Computed values

- NbOSe, free-standing 2D crystal: LDA density of states within about 0.2 eV of the Fermi level 1.171 states/eV per atom
- rock-salt LaSb (Fm-3m), +1.5% biaxial strain in the (001) plane, other dimensions held: PBE lowest optical phonon at the zone centre (negative if imaginary) 104.9 cm⁻¹
- NdGaGe (P-6m2): MACE-MPA-0 (machine-learned potential) (remark: not the ground state) formation energy -0.71 eV per atom
- rhombohedral CaB2PtO6 (R-3): HSE06@PBE calculated band gap 3.89 eV
- rhombohedral K2NbBiO6 (R3): MACE-MPA-0 (machine-learned potential) lowest optical phonon at the zone centre (negative if imaginary) 95.38 cm⁻¹
- cubic MnRh2O4 (Fd-3m): PBEsol calculated band gap 0.60 eV
- monoclinic HfPdS4 (P2/m): r²SCAN+rVV10 density 5.586 g/cm³, mean distance to the nearest neighbour 2.443 Å, lattice constant a 5.728 Å, lattice constant b 3.590 Å, lattice constant c 5.973 Å, β of the conventional cell 91.35 °
- geikielite (MgTiO3) (R-3): GW (G₀W₀@PBEsol) calculated smallest direct gap 5.807 eV [measured: band gap = 3.7 eV (geikielite)]
- tetragonal Ca2InTaO6 (P4/mmm): MACE-MPA-0 (machine-learned potential) volume 13.8 Å³ per atom
- body-centered cubic K: PBEsol density 0.918 g/cm³ [measured: density = 0.86 g/cm³ (bcc)]
- HgCl (Fm-3m): rev-vdW-DF2 density of states within about 0.2 eV of the Fermi level 0.591 states/eV per atom, mean Fermi velocity 5.833 10⁵ m/s, energy relative to the I4/mmm structure 299.3 meV/atom
- cubic AlF3, under biaxial strain of -0.75% in the (111) plane: GW (G₀W₀@PBEsol) calculated band gap 12.57 eV [measured: unstrained AlF3 (R-3c): band gap = 11.0 eV (approximate value)]
- Ruddlesden-Popper Ba3Zr2S7 (I4/mmm): r²SCAN volume 26.9 Å³ per atom [measured: volume = 26.55 Å³/atom (295 K, diffraction)]
- monoclinic TiNbCN (Cm), under biaxial strain of +0.75% in the (001) plane: PBE density of states within about 0.4 eV of the Fermi level 0.350 states/eV per atom
- monoclinic YFeNb2O8 (P2/c): PBE+U volume 12.4 Å³ per atom
- orthorhombic HfZr2TiO8 (C222), ε_[001] = -1.6%, uniaxial: r²SCAN volume 13.5 Å³ per atom
- ZrTiO4 (Cmmm), +1% biaxial strain in the (001) plane: PBEsol hole mass (harmonic mean over directions) 2.204 m_e, energy relative to the unstrained cell 2.259 meV/atom, mean in-plane stress, positive in tension 3.457 GPa
- monoclinic ScTaBi2Cl2 (P2/m): PBE+D3(BJ) volume 24.1 Å³ per atom
- monoclinic HfTi2VO8 (P2): PBEsol net magnetic moment 0.08 μB per atom
- Cu3Au-type Pt3In: PBEsol density of states within about 0.2 eV of the Fermi level 0.782 states/eV per atom, mean Fermi velocity 3.809 10⁵ m/s
- ZrN (P63/mmc): PET-MAD-S 1.6 (machine-learned potential) (remark: without LO-TO splitting) highest zone-center phonon frequency 628 cm⁻¹
- orthorhombic La3NbO7 (Cmcm), under biaxial strain of +3% in the (001) plane: HSE06 calculated band gap 4.29 eV [measured: unstrained La3NbO7 (phase not stated): band gap = 3.9 eV (powder)]
- trigonal W2Zr2Se7Te (P3m1): GFN1-xTB (tight binding) (remark: doubtful: it relaxed to a cell whose proportions differ from the given one's by over 8%; without LO-TO splitting) highest zone-center phonon frequency 271 cm⁻¹
- tetragonal Co3NiSi8 (I4/mmm), +2.25% biaxial (001) strain at constant perpendicular cell length: PBEsol mean distance to the nearest neighbour 2.339 Å, shortest distance from Co to its first shell of neighbours 2.336 Å, longest distance from Co to its first shell of neighbours 2.339 Å